First-principles data

evGW0@PBEsol gives CdSiPAs (space group I212121) a computed VBM–CBM gap of 1.74 eV.
As measured, bulk AgAlSe2 (I-42d) has a band gap of 2.7 eV (powder, diffuse reflectance). hybrid DFT (HSE06) gives AgAlSe$_2$(11-20) surface (space group P3m1, no. 156) (5.6 Å slab) (remark: doubtful: the cells may differ in a second way, such as a distortion that only some of them made, so their differences needn't come from the stated change) a computed VBM–CBM gap of 2.49 eV.
When bulk TiAl (P4/mmm) is measured, the band gap is 0 eV (metallic, no gap). MS-B86bl predicts that TiAl(001) surface (space group I4$_1$/amd, no. 141) (8.7 Å slab) has a computed VBM–CBM gap of 0.00 eV.
hybrid DFT (HSE06) predicts that MgHfSn$_2$(10-10) surface (space group R-3m, no. 166) (3.8 Å slab) has a computed VBM–CBM gap of 0.00 eV.
hybrid DFT (HSE06) gives Ni5Cu4 (space group I4/mmm) a computed VBM–CBM gap of 0.00 eV.
In the lab, MoO3 (Pnma) shows a band gap of 2.9 eV (direct). hybrid DFT (HSE06) predicts that ε-MoO$_3$ has a computed VBM–CBM gap of 3.23 eV.
DFT (r2SCAN) gives a (101) film of Sc3PdGa2 (about 9 Å thick ({310} on the underlying cubic axes), with In for the outermost Ga) a computed VBM–CBM gap of 0.00 eV.
DFT (r2SCAN) predicts that Sc$_5$AlN$_6$(010) surface (space group Cmmm, no. 65) (13.2 Å slab) has a computed VBM–CBM gap of 0.53 eV.
DFT-PBEsol gives the (11-20) surface of RbNaTeBr6 (space group P312) (3.7 Å film) a computed VBM–CBM gap of 0.00 eV.
HSE12s predicts that the (001) surface of KNaZnSe2 (space group C2/c) (5.4 Å film) has a computed VBM–CBM gap of 2.85 eV.
DFT (r2SCAN) gives In$_3$Se(11-20) surface (space group R-3m, no. 166) (7.8 Å slab) a computed VBM–CBM gap of 0.00 eV.
DFT-PBEsol gives ZnSc2Ni (space group P4/mmm) a computed VBM–CBM gap of 0.00 eV.
HISS predicts that La$_4$Al$_2$O (space group I4/mmm, no. 139) has a computed VBM–CBM gap of 0.00 eV.
DFT-PBEsol gives TaNb$_2$VC$_2$(11-20) surface (space group P3m1, no. 156) (4.6 Å slab) a computed VBM–CBM gap of 0.00 eV.
DFT-PBEsol gives a 2D sheet of HfNbS$_2$Te$_2$ (space group P2/m, no. 10) (1-layer) a computed VBM–CBM gap of 0.00 eV.
DFT-PBEsol gives SnCdS$_2$ (space group P-3m1, no. 164) (remark: doubtful: the gap is so narrow that the bands may be crossed or inverted) a computed VBM–CBM gap of 0.03 eV.